Calculated properties

When 1T-SnSSe is calculated with PBE+D3(BJ), the volume is 23.9 A^3/atom.
When LiGaO<sub>2</sub> (P4mm, no. 99) is calculated with PBE+D3(BJ), the formation energy per atom is -1.57 eV atom⁻¹.
We ran MACE-MPA-0+D3(BJ) (machine-learned potential) on GeSi5N8 (Pm) (-2% biaxial strain in the (001) plane) and found that its strain energy is 12.40 meV atom⁻¹ and its mean in-plane stress (negative in compression) is -9.490 GPa.
When β-Li3N (P63/mmc) (+2.25% biaxial strain in the (10-10) plane, other dimensions held) is calculated with GW (G0W0 from PBE), the calculated energy gap is 2.18 eV. Measurements on unstrained Li3N (hexagonal alpha-Li3N, P6/mmm) find a band gap of 2.18 eV (single crystal, optical measurement).
When TlCu2Br3 (Cmcm) is calculated with PBEsol, the m<sub>h</sub>* (harmonic average over directions) is 0.960 m_e.
When Li<sub>8</sub>GeO<sub>6</sub> (R-3, no. 148) (+0.8% biaxial strain in the (0001) plane) is calculated with HSE06, the calculated energy gap is 5.93 eV.
When B2 TiCu (Pm-3m) (started as P4/mmm) is calculated with PBE, the formation energy per atom is -0.06 eV atom⁻¹. When TiCu (P4/nmm) is measured, the formation enthalpy is -22.2 kJ/mol, or -0.115 eV/atom (powder, calorimetry).
We ran PET-OMat-S (machine-learned potential) on In<sub>2</sub>AsSb (P3m1, no. 156) and found that its elastic tensor component C<sub>44</sub> is 16.83 GPa.